With r²SCAN, we obtain for nitratine (sodium nitrate) (space group R-3c) a static ε_r of 5.3. When NaNO3 (R-3c) is measured, the static permittivity is 6.85 (292 K, at 200 kHz).
With LDA, we obtain for sodium oxide (space group Fm-3m) (-2.4% uniaxial strain along [111]) a strain energy per atom of 1.955 meV/atom and a σ_uniaxial (tensile > 0) of -1.984 GPa.
Calculations on lithium arsenide (space group Fm-3m) with HSE06@PBE yield a calculated direct band gap of 3.104 eV.
Calculations on LaAl2Ge2 (space group P-3m1) (+0.75% biaxial strain in the (0001) plane) with PBE+SOC yield an average DOS within approximately ±0.2 eV of the Fermi level of 0.363 states/eV per atom.
Calculations on CoHfF6 (cobalt hafnium fluoride) (space group Fm-3m) with r²SCAN+rVV10 yield an average volume per atom of 16.0 Å3/atom.
With PET-OMat-S (machine-learned potential), we obtain for GaAlPSb (space group Pmm2) an average volume per atom of 25.2 Å3/atom.
With LDA, we obtain for lithium hexafluoroaurate (space group R-3) (+0.8% biaxial strain in the (0001) plane) an average volume per atom of 10.7 Å3/atom.
With MACE-MPA-0 (machine-learned potential), we obtain for ZrCrS2 (space group Pmm2) (remark: not the ground state) an E_form of -0.95 eV atom⁻¹.
Calculations on TiHfSiGe (space group Pmma) with PBE yield an average volume per atom of 17.0 Å3/atom.
Calculations on BiNbCl8 (bismuth niobium chloride) (space group C2/m) with PBE (remark: doubtful) yield a conduction-band effective mass of 0.70 m_0.
Calculations on BiSbSTe2 (space group Pm) (+0.75% biaxial strain in the (001) plane) with PBEsol yield a cell parameter a of 7.312 Å, a b of 4.227 Å, a c-axis length of 10.29 Å, a D_calc of 6.678 g cm⁻³, a mean nearest-neighbor separation of 2.827 Å and a distance from antimony to the closest atom in its first coordination shell of 2.582 Å.
With GW (G0W0 from PBEsol), we obtain for Al3GaP2As2 (space group P3m1) a calculated direct band gap of 2.131 eV.
Calculations on InGa3Se4 (space group P3m1) (+1.5% uniaxial strain along [11-20], other dimensions held) with PBE0@PBE yield a calculated direct band gap of 1.765 eV.
Calculations on zinc metastannate (space group R32) with SevenNet-0 (machine-learned potential) (remark: without LO-TO splitting) yield a highest-frequency Γ mode without LO–TO splitting of 617 cm^-1.
With PBE, we obtain for L12 Ag3Au (space group Pm-3m) an average DOS within approximately ±0.2 eV of the Fermi level of 0.275 states/eV per atom, a mean magnitude of the group velocity on the Fermi surface of 10.48 10⁵ m/s, an arithmetic mean of the Voigt and Reuss shear moduli of 28.17 GPa, a Hill-averaged Young's modulus of 77.43 GPa, a c11 of 123.8 GPa and a c12 of 91.83 GPa.
Calculations on BST50 (space group R3m) (-2% biaxial strain in the (0001) plane) with PBEsol yield a lowest q = 0 optical phonon frequency ν_opt (minus sign if imaginary) of 77.70 cm^-1, a relative permittivity ε_r (electronic contribution, averaged over directions) of 6.380 and a n_avg (long-wavelength limit, mean over directions) of 2.526. Experimentally, Ba0.5Sr0.5TiO3 (alloy, Pm-3m) has an electronic permittivity of 5.48 (298 K, square of refractive index, film deposited at 50% OMR, refractive index squared) and a refractive index of 2.37 (film, at 600 nm, 298 K).
Calculations on Ta2NbN3 (tantalum niobium nitride) (space group P3) with SevenNet-l3i5 (machine-learned potential) yield an average volume per atom of 11.7 Å3/atom.
With PBE, we obtain for LiFeF4 (lithium iron fluoride) (space group I4_1/amd) (remark: not the ground state) a net spin moment of 0.83 μ_B/atom.
With PET-OMAD-S (machine-learned potential), we obtain for ordered Zr0.5Ti0.5Ir2 (space group F-43m) an E_form of -0.52 eV atom⁻¹.
Calculations on Ge (space group P43212) with LDA yield a calculated direct band gap of 0.584 eV.
With PBEsol, we obtain for TiSi (space group P63/mmc) a mean magnitude of the group velocity on the Fermi surface of 3.014 10⁵ m/s, an arithmetic mean of the Voigt and Reuss shear moduli of 37.99 GPa, a Hill-averaged Young's modulus of 102.6 GPa, an energy relative to the Pnma phase of 439.7 meV/atom and a Hill-averaged Poisson ratio of 0.351. In experiments on TiSi (Pnma), the Young's modulus is 214.84 GPa.
Calculations on InGaAlP3 (indium gallium aluminum phosphide) (space group Imm2) (+1% biaxial strain in the (001) plane) with revPBE yield a conduction-band effective mass of 0.12 m_0.
With SCAN, we obtain for the Ru-Ir compound RuIr (space group R-3m) an average DOS within approximately ±0.2 eV of the Fermi level of 0.826 states/eV per atom and a mean magnitude of the group velocity on the Fermi surface of 7.394 10⁵ m/s.
With PBEsol, we obtain for CdTe (space group P6422) an average volume per atom of 30.4 Å3/atom. In the lab, CdTe (F-43m) shows a volume of 34.01 Å³/atom (diffraction).
Calculations on the Ag-In compound AgIn (space group P-6m2) with r²SCAN (remark: without LO-TO splitting) yield a highest-frequency Γ mode without LO–TO splitting of 149 cm^-1.
Calculations on the Mo-Sn compound MoSn2 (space group P6_222) with PBE yield an E_form of 0.20 eV atom⁻¹.
With PBEsol, we obtain for RbSrClI2 (space group P4/mmm) (at 4 GPa) a calculated band-gap energy of 3.64 eV.
Calculations on CoZnTe2 (cobalt zinc telluride) (space group P-3m1) (+1.5% uniaxial strain along [11-20], other dimensions held) with AM05 yield an average DOS within approximately ±0.2 eV of the Fermi level of 0.690 states/eV per atom, a mean magnitude of the group velocity on the Fermi surface of 4.446 10⁵ m/s, a strain energy per atom of 1.644 meV/atom and a σ_uniaxial (tensile > 0) of 1.890 GPa.
Calculations on tetragonal perovskite strontium zirconate (-0.8% uniaxial strain along [001]) with MACE-MPA-0 (machine-learned potential) yield a strain energy per atom of 0.836 meV/atom and a σ_uniaxial (tensile > 0) of -2.345 GPa.
With PBE0@PBE, we obtain for cubic cesium hexabromostannate a calculated band-gap energy of 3.13 eV.
With optB88-vdW, we obtain for AlIn2PSb2 (space group Cm) (-0.8% biaxial strain in the (001) plane) an average volume per atom of 30.4 Å3/atom.
With PBEsol, we obtain for CdZnSSe (space group P3m1) (-0.8% uniaxial strain along [0001]) (remark: without LO-TO splitting) a highest-frequency Γ mode without LO–TO splitting of 281 cm^-1.